Computed values

Ga4 N1 P3 (Cm) (ε_biax = +1.2% in the (010) plane) was studied in PBE, where its strain energy equals 2.960 meV per atom and its mean in-plane normal stress in the tension-positive convention equals 2.146 GPa.

Within HSE06, Cl1 N1 Zn2 (P3m1) (ε_biax = +1% in the (0001) plane) is found to have a theoretical minimum direct band gap of 1.140 eV. In the lab, unstrained Cl1 N1 Zn2 (Pna21) shows a band gap of 3.21 eV.